Simulation summary

compound	space group	system	observed	method	remark	calculated energy band gap [eV]
Ca2CuFeO3Se	P4/nmm	(100) surface, 7.6 Å film	-	HSE06	doubtful	0.34
BeZnS₂	Cm, monoclinic	(010)-oriented surface, 7.2 Å slab	-	HSE06	-	4.21
Hg₃STe₂	Imm2, orthorhombic	(010)-oriented surface, 6.7 Å slab	-	LDA	-	0.69
B₄NP₂As	Cm, monoclinic	(010)-oriented surface, 4.6 Å slab	-	PBEsol	-	0.00
Zr₄CuAs	P4/mcc, tetragonal	(101)-oriented surface, 6.2 Å slab	-	HSE12	-	0.00
Ir₄Rh	R3̄m, rhombohedral	-	-	HSE12s	-	0.00
Sr4RhAg	C2/c	(010) surface, 14.4 Å film	-	r2SCAN	-	0.00
Sr₃Al₂SnGe	Imm2, orthorhombic	(100)-oriented surface, 10.8 Å slab	-	HSE06	-	0.00
YZrGe	I4/mmm, tetragonal	(001)-oriented surface, 7.9 Å slab	-	r2SCAN+SOC	-	0.00
ScZr₂Fe	-	(001)-oriented film, slab thickness of about 8 Å, indexed in the ordered cell, Fe atoms nearest the surface replaced with Mn	-	HSE06	-	0.00
LiMgN	F-43m	(110) surface, 3.5 Å film	bulk LiMgN (alloy, Fm-3m): band gap = 3.3 eV	r2SCAN	-	1.42
ZrRuIrAl	F4̄3m, cubic	-	-	HSE06	-	0.69
BeGeN₂	Pna2₁, orthorhombic	-	BeGeN2 (Pmc21): band gap = 4.9 eV (powder, diffuse reflectance)	HISS	-	6.04
Sr₂PdAg	Fm3̄m, cubic	(110)-oriented surface, 7.9 Å slab	-	HISS	-	0.00
Ta₇Si	I4/mmm, tetragonal	-	-	BEEF-vdW	-	0.00
Fe₆PdPt₃Ni₄	P1, triclinic	-	-	HSE03	-	0.00
PdAuIn₂	Fm3̄m, cubic	(110)-oriented surface, 11.7 Å slab	-	rev-vdW-DF2	-	0.00
Hf₃Zr₂S₄Se₆	Cm, monoclinic	-	-	EV93	-	0.78
Rh2B	-	(001) film, about 8 Å thick, with Ru for the outermost Rh	-	PBEsol	-	0.00
Sc₂Zr₂O₇	C2/m, monoclinic	(010)-oriented surface, 4.4 Å slab	-	optB88-vdW	-	3.34
Ni₂CuAuTe₈	C2/m, monoclinic	-	-	r2SCAN	-	0.00
Pd₂Se₃	Cmcm, orthorhombic	2D form, 2L	-	revTPSS	-	0.32
Au₃In₃Sn₂	-	(110)-oriented film, ~10 Å slab cut parallel to the {110} planes of the tetragonal parent structure	-	HSE06	-	0.00
FeCoNi3	R3m	(11-20) surface, 7.4 Å film	-	r2SCAN	-	0.00
Ba₂Sr₈Mg	C2/m, monoclinic	(100)-oriented surface, 8.3 Å slab	-	HSE06	-	0.00
WReS2Se2	Cm	-	-	MS-B86bl	-	0.00
CdAlAsSe	R3m, rhombohedral	(112̄0)-oriented surface, 8.2 Å slab	-	TASK	-	2.85
TiW₂	I4/mmm, tetragonal	-	-	WC	-	0.00
Rb₂NaRhF₆	Fm3̄m, cubic	(110)-oriented surface, 12.0 Å slab	-	PBEsol	-	1.45
HfZr₅In₄	P4/mmm, tetragonal	(110)-oriented surface, 6.6 Å slab	-	r2SCAN+SOC	-	0.00
Zr₄V₈W₄C₇N	Fmm2, orthorhombic	-	-	HSE06	-	0.00
La6C2N	C2/m	(010) surface, 7.3 Å film	-	MVS	-	0.00